Computed values

Formula	Symmetry	Functional	Remark	Result	observed
YWN$_{3}$	Pna2$_{1}$	r²SCANh	-	calculated least direct gap 2.30 eV; calculated band gap with spin-orbit coupling 2.13 eV; density 8.73 g/cm³; energy above competing phases 38 meV/atom	-
RbPrZnS$_{3}$	Cmcm	HSE06	4f levels left out	calculated least direct gap 3.49 eV	-
AgHg$_{2}$GaTe$_{4}$	I$\bar{4}$	HSE06+D3	-	calculated least direct gap 0.62 eV; calculated band gap with spin-orbit coupling 0.34 eV; density 7.23 g/cm³; energy above competing phases 8 meV/atom	-
LuAlGeO$_{5}$	Pbam	HSE06	-	calculated least direct gap 5.73 eV; calculated band gap with spin-orbit coupling 5.72 eV	-
Be$_{2}$VN$_{3}$	Cmc2$_{1}$	r²SCANh	-	calculated least direct gap 2.86 eV; density 3.58 g/cm³; energy above competing phases 50 meV/atom	-
MgGeO$_{3}$ ilmenite	-	HSE06	-	calculated least direct gap 6.15 eV; density 4.97 g/cm³; energy above competing phases 14 meV/atom	density = 4.97 g/cm³ (ilmenite); MgGeO3 (Pbca): optical gap = 5.68 eV (polycrystal, 295 K, diffuse reflectance)
AlSi$_{2}$ON$_{3}$	P2$_{1}$/m	HSE06	-	calculated least direct gap 5.22 eV	AlSi2ON3 (beta-sialon, P63/m): band gap = 6.2 eV (ceramic)
Rb$_{2}$CuVO$_{4}$	Pmn2$_{1}$	HSE06	-	calculated least direct gap 4.46 eV; density 3.06 g/cm³; energy above competing phases 52 meV/atom	-
Cs$_{4}$CdZnSn$_{2}$	P4$_{2}$/m	HSE06	-	calculated least direct gap 1.12 eV	-
MgSn$_{2}$O$_{5}$	P$\bar{1}$	HSE06	-	calculated least direct gap 3.91 eV; density 6.01 g/cm³; energy above competing phases 37 meV/atom	-
Na$_{4}$CdP$_{2}$	P2$_{1}$/m	HSE06	-	calculated least direct gap 0.84 eV	-
CsRb2Hf3Ge3TaO16	Cm	r²SCANh	-	calculated least direct gap 5.37 eV; density 4.55 g/cm³; energy above competing phases 37 meV/atom	-
GaAsHI	P3m1	HSE06+D3	-	calculated least direct gap 1.21 eV; calculated band gap with spin-orbit coupling 0.88 eV; density 4.77 g/cm³; energy above competing phases 63 meV/atom	-
SrGeO$_{3}$	Pm$\bar{3}$m	HSE06	-	calculated least direct gap 2.73 eV	smallest direct gap = 3.5 eV (cubic perovskite)
NaIn$_{2}$N$_{2}$	R$\bar{3}$m	r²SCAN+rVV10	-	calculated least direct gap 0.43 eV	-
CaB$_{4}$	Pnma	r²SCANh	-	calculated least direct gap 1.03 eV; density 2.82 g/cm³; energy above competing phases 76 meV/atom	-
CaTa$_{2}$O$_{6}$	P$\bar{3}$1m	r²SCANh	-	calculated least direct gap 5.67 eV; calculated band gap with spin-orbit coupling 5.65 eV; density 6.94 g/cm³; energy above competing phases 46 meV/atom	CaTa2O6 (phase not stated): band gap = 4.0 eV
Tl$_{2}$CuCdScTe$_{4}$	Cm	HSE06	-	calculated least direct gap 1.75 eV	-
K$_{2}$Te$_{3}$	Pnma	HSE06	-	calculated least direct gap 1.52 eV; calculated band gap with spin-orbit coupling 1.23 eV	-
Sc$_{4}$C$_{3}$	I$\bar{4}$3d	r2SCAN	-	calculated least direct gap 0.58 eV	-
Ca$_{2}$Hf$_{3}$Ti$_{3}$O$_{14}$	C2/c	HSE06	-	calculated least direct gap 4.79 eV	-
Cs2RbVTe3Se	Pmn21	HSE06	-	calculated least direct gap 1.67 eV	-
Rb3ReO5	P212121	r²SCAN0	-	calculated least direct gap 5.55 eV; density 4.38 g/cm³	-
Rb2Sn4TeBr8	I4/m	HSEsol	-	calculated least direct gap 2.73 eV; calculated band gap with spin-orbit coupling 2.60 eV; density 4.31 g/cm³; energy above competing phases 54 meV/atom	-
TlBaLaSc$_{2}$Se$_{2}$S$_{4}$	Cc	HSE06	-	calculated least direct gap 2.28 eV	-
AgZn$_{2}$GaSe$_{4}$	I$\bar{4}$2m	HSE06	-	calculated least direct gap 1.84 eV	-
InZrI$_{3}$	P$\bar{3}$1m	HSE06	-	calculated least direct gap 1.29 eV	-
WO$_{3}$	P2$_{1}$/c	HSEsol	-	calculated least direct gap 3.16 eV; density 7.01 g/cm³; energy above competing phases 6 meV/atom	WO3 (monoclinic, P21/c): band gap = 2.8 eV; WO3 (triclinic, P-1): density = 7.16 g/cm³
HgSi$_{32}$C$_{32}$	P$\bar{3}$m1	HSE06	-	calculated least direct gap 1.01 eV	-
NaGaSb$_{4}$	F222	HSE06	-	calculated least direct gap 1.13 eV	-
Cs$_{3}$BiTe$_{3}$	C2/c	HSE06	-	calculated least direct gap 1.94 eV; calculated band gap with spin-orbit coupling 1.55 eV	-
AgVO$_{3}$	R3c	HSE06	-	calculated least direct gap 2.92 eV	-